zincblende cadmium(II) selenide, 3 GPa
functional: DFT (PBEsol)
calculated minimum direct band gap: 0.580 eV
expt.: CdSe (sphalerite, F-43m) at ambient pressure: band gap = 1.7 eV (300 K, direct)

trigonal BeZnS$_{2}$ (space group #156), +1.5% equibiaxial strain in (0001)
functional: DFT (PBEsol)
calculated minimum direct band gap: 3.147 eV

Sc2AlN3 (space group Immm)
functional: DFT (LDA)
calculated minimum direct band gap: 1.416 eV

2H-stannic sulfide (space group #164), uniaxial strain ε = -1.5% along [1$\bar{1}$00]
functional: HSE06@PBE
calculated minimum direct band gap: 2.723 eV
expt.: unstrained SnS2 (P-3m1): smallest direct gap = 2.88 eV (optical measurement)

palladinite (palladous oxide)
functional: hybrid DFT (HSE06)
calculated minimum direct band gap: 0.929 eV
expt.: band gap = 0.8 eV

rhombohedral germanium carbide (space group #166), +3% axial strain along [1$\bar{1}$00] at fixed cross-section
functional: DFT (LDA)
calculated minimum direct band gap: 1.312 eV

zinc-blende GaP (space group F-43m)
functional: DFT (PBE)
calculated minimum direct band gap: 1.883 eV
expt.: smallest direct gap = 2.76 eV (300 K)

tetragonal Ga$_{3}$P$_{2}$Sb (space group #119)
functional: HSE06@PBE
calculated minimum direct band gap: 1.228 eV
expt.: Ga3P2Sb (alloy, F-43m): band gap = 1.7 eV (film, spectroscopic ellipsometry)

orthorhombic HgMgSeTe (space group #25)
functional: PBE0
calculated minimum direct band gap: 1.896 eV

tetragonal HfSnC$_{2}$ (space group #115)
functional: DFT (PBEsol)
calculated minimum direct band gap: 0.851 eV

tetragonal Al$_{4}$AsSb$_{3}$ (space group #115)
functional: DFT (PBEsol)
calculated minimum direct band gap: 0.829 eV

Sn2GeSi (space group P-4m2)
functional: B3LYP
calculated minimum direct band gap: 1.002 eV

tetragonal ScGaN$_{2}$ (space group #115)
functional: GW (G0W0@PBEsol)
calculated minimum direct band gap: 3.782 eV

tetragonal SrZnPF (space group #129)
functional: HSE06@PBE
calculated minimum direct band gap: 1.661 eV

scheelite-type zirconium orthogermanate
functional: HSE06@PBE
calculated minimum direct band gap: 6.103 eV

trigonal SrMg$_{2}$Bi$_{2}$ (space group #164)
functional: hybrid DFT (HSE06)
calculated minimum direct band gap: 1.117 eV